Calculated properties

| compound | symmetry | experiment | functional | formation energy [eV per atom] |
|---|---|---|---|---|
| ZrGa₃ | #221 | - | r2SCAN | -0.5 |
| Au₃InBi₂ | #156 | - | r2SCAN | -0.1 |
| TbZnSbTe | P3m1 | - | r2SCAN | -0.9 |
| GeTe | Cmc21 | GeTe (R3m): formation enthalpy -49.6 kJ/mol, or -0.257 eV per atom (at 298 K) | r2SCAN+rVV10 | 0.0 |
| YPd₂Cu₃ | #191 | - | PBE | -0.5 |
| NbOI₂ (niobium oxide diiodide) | #5 | - | r2SCAN | -1.5 |
| Lu₂(CN₂)Br₄ | #12 | - | r2SCAN+D4 | -1.6 |
| CaGa₂ | #194 | formation enthalpy -116 kJ/mol, or -0.402 eV per atom (give or take 0.05, at 298 K, by liquid-gallium solution calorimetry) | r2SCAN | -0.6 |
| CdGaPS | Cc | - | HSE06 | -0.6 |
| sinoite (disilicon dinitride oxide) | - | formation enthalpy -925 kJ/mol, or -1.917 eV/atom (sinoite, 298.15 K) | r2SCAN+rVV10 | -1.9 |
| ordered In₀.₅Ga₀.₅Te | #6 | - | HSE06+D3 | -0.4 |
| NaLiTeO4 | P2/m | - | r2SCAN | -1.6 |